Computed values

[SevenNet-l3i5 (machine-learned potential)] TaNbO4 (Cmmm) (remark: without LO-TO splitting): highest phonon wavenumber at q = 0 (without LO–TO splitting) = 614 cm-1
[SevenNet-0 (machine-learned potential)] niobium arsenide (I4_1md), keeping the NbP lattice (remark: without LO-TO splitting): highest phonon wavenumber at q = 0 (without LO–TO splitting) = 282 cm-1 [experiment: NbAs (I41md): highest zone-centre phonon = 268 cm⁻¹ (at room temperature, by Raman spectroscopy, on a single crystal)]
[DFT (PBEsol)] CdZnO2 (P3m1), under uniaxial strain of -2% in the [0001] direction (remark: without LO-TO splitting): highest phonon wavenumber at q = 0 (without LO–TO splitting) = 548 cm-1
[PBE+rVV10L] tellurium-I, under uniaxial strain of +3.6% in the [0001] direction (remark: without LO-TO splitting): highest phonon wavenumber at q = 0 (without LO–TO splitting) = 121 cm-1 [experiment: unstrained Te (crystalline tellurium, P3121): highest zone-centre phonon = 142 cm⁻¹ (Raman scattering)]
[rigid-ion Morse (force field)] cassiterite (tin dioxide), under uniaxial strain of +1% in the [001] direction (remark: without LO-TO splitting): highest phonon wavenumber at q = 0 (without LO–TO splitting) = 855 cm-1 [experiment: unstrained SnO2 (rutile, P42/mnm): highest zone-centre phonon = 776 cm⁻¹ (B2g Raman)]
[EAM (force field)] Ni9Pt2Pd (P4/mmm) (remark: without LO-TO splitting): highest phonon wavenumber at q = 0 (without LO–TO splitting) = 286 cm-1
[MACE-MPA-0 (machine-learned potential)] CdHg2STe2 (P3m1) (remark: without LO-TO splitting): highest phonon wavenumber at q = 0 (without LO–TO splitting) = 231 cm-1
[SCAN] B1 strontium oxide (remark: without LO-TO splitting): highest phonon wavenumber at q = 0 (without LO–TO splitting) = 221 cm-1 [experiment: highest zone-centre phonon = 227 cm⁻¹ (infrared dielectric response)]
[PET-OMAD-S (machine-learned potential)] Sn2ZnSeTe2 (P-3m1) (remark: without LO-TO splitting): highest phonon wavenumber at q = 0 (without LO–TO splitting) = 143 cm-1
[DFT (PBE)] CdHgSnTe4 (I-4) (remark: without LO-TO splitting): highest phonon wavenumber at q = 0 (without LO–TO splitting) = 179 cm-1
[CHGNet 0.3.0 (machine-learned potential)] Na2MnFeF6 (C2/m) (remark: not the ground state; without LO-TO splitting): highest phonon wavenumber at q = 0 (without LO–TO splitting) = 348 cm-1
[DFT (PBEsol)] Na2CaOF2 (P4/mmm) (remark: without LO-TO splitting): highest phonon wavenumber at q = 0 (without LO–TO splitting) = 399 cm-1
[DFT (PBEsol)] rock-salt zirconium nitride (Fm-3m), under uniaxial strain of +0.75% in the [001] direction (remark: without LO-TO splitting): highest phonon wavenumber at q = 0 (without LO–TO splitting) = 503 cm-1
[MACE-MPA-0 (machine-learned potential)] B2NP (P3m1), under uniaxial strain of +1% in the [1-100] direction (remark: without LO-TO splitting): highest phonon wavenumber at q = 0 (without LO–TO splitting) = 729 cm-1
[DFT (PBEsol)] SrBaF4 (P4/mmm) (remark: without LO-TO splitting): highest phonon wavenumber at q = 0 (without LO–TO splitting) = 337 cm-1
[DFT (PBE)] ScBiO2Se (I4mm) (remark: without LO-TO splitting): highest phonon wavenumber at q = 0 (without LO–TO splitting) = 494 cm-1
[DFT (PBE)] AlGaP2 (P-4m2), under uniaxial strain of -2.25% in the [110] direction (remark: without LO-TO splitting): highest phonon wavenumber at q = 0 (without LO–TO splitting) = 427 cm-1
[DFT (PBEsol)] α-quartz silica (remark: without LO-TO splitting): highest phonon wavenumber at q = 0 (without LO–TO splitting) = 1140 cm-1 [experiment: highest zone-centre phonon = 1157 cm⁻¹ (1.5 K, infrared reflectivity fit)]
[DFT-LDA] AuCuSn2 (Pmma) (remark: without LO-TO splitting): highest phonon wavenumber at q = 0 (without LO–TO splitting) = 226 cm-1
[PET-MAD-S 1.6 (machine-learned potential)] Cs2AgBiSb2 (P-4m2) (remark: without LO-TO splitting): highest phonon wavenumber at q = 0 (without LO–TO splitting) = 118 cm-1
[revPBE+D3] hexagonal gallium nitride (remark: without LO-TO splitting): highest phonon wavenumber at q = 0 (without LO–TO splitting) = 700 cm-1 [experiment: highest zone-centre phonon = 692 cm⁻¹ (300 K, inelastic x-ray scattering)]
[DFT (PBE)] Al2PAs (P-4m2), biaxially strained by -1.2% in the (001) plane (remark: without LO-TO splitting): highest phonon wavenumber at q = 0 (without LO–TO splitting) = 409 cm-1
[DFT (PBEsol)] CuAu-I-type Ga2AsSb (remark: without LO-TO splitting): highest phonon wavenumber at q = 0 (without LO–TO splitting) = 234 cm-1
[PET-OMAD-S (machine-learned potential)] Cd2BeS2Se (P3m1) (remark: without LO-TO splitting): highest phonon wavenumber at q = 0 (without LO–TO splitting) = 588 cm-1
[GFN1-xTB (tight binding)] Ge7C (P3m1) (remark: without LO-TO splitting): highest phonon wavenumber at q = 0 (without LO–TO splitting) = 525 cm-1
[DFT (PBEsol)] B2 VRu (Pm-3m), biaxially strained by +2% in the (001) plane (remark: without LO-TO splitting): highest phonon wavenumber at q = 0 (without LO–TO splitting) = 99 cm-1
[PBE+D3(BJ)] HfSSe (P-3m1) (remark: without LO-TO splitting): highest phonon wavenumber at q = 0 (without LO–TO splitting) = 318 cm-1
[DFT (PBEsol)] ε-iron monosilicide, under uniaxial strain of -1.6% in the [111] direction (remark: without LO-TO splitting): highest phonon wavenumber at q = 0 (without LO–TO splitting) = 496 cm-1 [experiment: unstrained FeSi (cubic B20, P213): highest zone-centre phonon = 454 cm⁻¹ (single crystal, 4 K, far-infrared reflectivity)]
[PET-OMat-S (machine-learned potential)] Ta3Ru2Al3 (Pmm2) (remark: without LO-TO splitting): highest phonon wavenumber at q = 0 (without LO–TO splitting) = 332 cm-1
[MACE-MPA-0 (machine-learned potential)] TiNbRu2 (Pmma) (remark: without LO-TO splitting): highest phonon wavenumber at q = 0 (without LO–TO splitting) = 274 cm-1
[DFT (PBEsol)] MgZnO2 (Cm), at 12 gigapascals (remark: without LO-TO splitting): highest phonon wavenumber at q = 0 (without LO–TO splitting) = 628 cm-1
[PET-OMat-S (machine-learned potential)] MgRhAs2 (R3m) (remark: without LO-TO splitting): highest phonon wavenumber at q = 0 (without LO–TO splitting) = 250 cm-1